DFT results

ZnMoO4 (P21/c) by r2SCAN meta-GGA -> computed minimum vertical band gap 4.619 eV [measured: ZnMoO4 (wolframite, P2/c): band gap = 3.22 eV]
BaNiO2 (Cmcm, No. 63) by r2SCAN meta-GGA -> lowest q = 0 optical phonon frequency ν_opt (minus sign if imaginary) 37.40 cm-1
Pb2HgSn3Se6 (C2/m, No. 12), uniaxially strained by -1% along [010] by GGA-PBEsol -> mean atomic volume 26.5 Å^3/atom
CaZnGe (P63/mmc, No. 194) by PET-MAD-S 1.6 (machine-learned potential) -> heat of formation -0.64 eV atom⁻¹
Y2NiZnSi2 (Pmm2, No. 25), pressure: 7.5 GPa by PET-OMat-S (machine-learned potential) (remark: doubtful: it relaxed to a cell whose proportions differ from the given one's by over 8%) -> lowest q = 0 optical phonon frequency ν_opt (minus sign if imaginary) 128.4 cm-1
SrMgZrPt2 (I-4m2, No. 119) by r2SCAN+rVV10 (remark: doubtful: it includes the strain energy of another functional's geometry) -> heat of formation -0.86 eV atom⁻¹
SrRhAs (P63/mmc, No. 194) by r2SCAN meta-GGA -> (ρλ)_c 59.06 10⁻¹⁶ Ω m²
LiBaScSb2 (I-4m2) by r2SCAN meta-GGA -> mass per unit volume 4.725 g/cm3, average nearest-neighbor distance 3.026 Å, lattice parameter a 4.606 Å, cell length c 14.33 Å, ⟨dNN⟩ (Sb site, 4-fold coordination) 2.836 Å
Ca2AlN4 (I4/mmm, No. 139) by r2SCAN meta-GGA -> mass per unit volume 3.102 g/cm3, average nearest-neighbor distance 2.053 Å, lattice parameter a 3.787 Å, cell length c 12.18 Å, average N-site bond length (first coordination sphere) 1.911 Å
Sr2OI2 (Ibam, No. 72), under biaxial strain of +2% in the (100) plane by r2SCAN+D4 -> mean atomic volume 32.0 Å^3/atom [measured: unstrained Sr2OI2 (Ibam): volume = 31.09 Å³/atom (173 K, diffraction)]
Ti5Ir3 (P4/mmm, No. 123) by GGA-PBEsol (remark: without LO-TO splitting) -> top zone-centre optical mode 338 cm-1
CdHg2Zn2Se5 (R3m), on the lattice of CdHg2Zn2S5 by r2SCAN meta-GGA -> average nearest-neighbor distance 2.436 Å, ⟨dNN⟩ (Se site, 4-fold coordination) 2.476 Å
ordered W0.5Mo0.5Pt (Pmmm, No. 47), in the WMoRh2 lattice by HSE06 hybrid DFT -> average DOS within approximately ±0.2 eV of the Fermi level 0.694 states/eV per atom
CuGeBiTe (R3m, No. 160) by r2SCAN meta-GGA -> lowest q = 0 optical phonon frequency ν_opt (minus sign if imaginary) 35.80 cm-1
Cd3Hg2S4Te (Imm2, No. 44), under biaxial strain of -3% in the (100) plane by evGW0@r2SCAN -> computed minimum vertical band gap 0.691 eV
CePdBi (P63/mmc) by GGA-PBEsol -> heat of formation -0.70 eV atom⁻¹
Ti4RhIn (P4/mmm, No. 123) by HSE06 hybrid DFT (remark: doubtful: it relaxed to a cell whose proportions differ from the given one's by over 8%) -> mean atomic volume 16.9 Å^3/atom
C40 CrSi2 (P6222), -1.2% uniaxial strain along [0001] by r2SCAN meta-GGA -> strain energy 2.206 meV per atom, longitudinal stress in uniaxial tension (+) or compression (−) -5.136 GPa
Al3BP3Sb (Amm2) by HSE06 hybrid DFT -> mean atomic volume 20.0 Å^3/atom
Tl2TiBr6 (C2/m), on the lattice of Tl2ZrBr6 by HSE06 hybrid DFT (remark: without LO-TO splitting) -> top zone-centre optical mode 252 cm-1
CsCl-type FeSi, under biaxial strain of +2% in the (001) plane by PET-MAD-S 1.6 (machine-learned potential) -> strain energy 11.19 meV per atom, avg. in-plane stress (+ = tension) 8.489 GPa
Cu2ZnSnSe3Te (Cm, No. 8) by HSE06 hybrid DFT (remark: doubtful) -> computed minimum vertical band gap 0.581 eV
MgV2S6 (C2/m), -3% biaxial strain in the (001) plane by GGA-PBEsol -> strain energy 8.114 meV per atom, avg. in-plane stress (+ = tension) -1.974 GPa
Mg2Ni3As (R-3m, No. 166) by rev-vdW-DF2 -> computed E_gap 0.00 eV